We ran r²SCAN on a neutral O vacancy (next to 2 Nb) in Ca2Nb3O8 in C2/m (26-atom cell) and found that its density of states within about 0.4 eV of the Fermi level is 0.215 states/eV per atom.
When a neutral Cd-on-Zn antisite (CdZn) (site 3 of 5) in Zn5Cd3S5Se3 in Cm, monoclinic (32-atom host supercell) is calculated with r²SCAN, the mean outward shift of the defect site's first shell of neighbours is 0.142 Å and the largest shift of a host atom is 0.165 Å.
We ran HSE on a (100)-oriented Zn3AuSr surface in I4mm, tetragonal (6.4 Å thick layer) and found that its theoretical band gap is 0.00 eV.
When Hg2Cd5S6Se in Imm2, orthorhombic is calculated with r²SCAN, the lattice constant a is 4.194 Å, the lattice constant b is 4.195 Å and the lattice constant c is 41.44 Å.
When a neutral P-site vacancy (VP) (site 3 of 7) in Al4Ga4NP7 in Cm, monoclinic (32-atom host supercell) is calculated with LDA (remark: doubtful), the net spin moment of the cell is 0.000 μB and the largest spin moment on one atom is 0.000 μB.
We ran GGA-PBEsol on hR6-CaSi2 and found that its theoretical band gap is 0.00 eV. Measurements on it find a band gap of 0 eV (6-layer polytype, metallic, no gap).
We ran HSE on AlB2 in P6/mmm, hexagonal and found that its density of states within about 0.4 eV of the Fermi level is 0.110 states/eV per atom.
When the (001) surface of BiMnO3 in Pnma (10.8 Å film) is calculated with GGA-PBEsol, the work function is 4.26 eV.
We ran LDA on Bi at the Sn position (BiSn) in SnRhZr in P-62c, hexagonal (on 1 of 12 sublattice sites) (remark: doubtful: it includes the strain energy of another functional's geometry) and found that its substitution energy is 0.97 eV.
We ran HISS+SOC on the (100) surface of Li2BaGeO4 in I-42m (8.1 Å film) and found that its theoretical smallest direct gap is 5.161 eV.
We ran HISS on a (100)-oriented MnCuSrGe2 surface in I-4m2, tetragonal (4.2 Å thick layer) and found that its density of states within about 0.2 eV of the Fermi level is 0.259 states/eV per atom, its spin polarisation near the Fermi level is 97.43 % and its largest spin moment on one atom is 4.250 μB.
When Zn2Cd8S2Te5Se3 in C2, monoclinic is calculated with r²SCAN, the mean distance from Te to its 4 nearest neighbours is 2.766 Å and the mean distance from Se to its 4 nearest neighbours is 2.634 Å.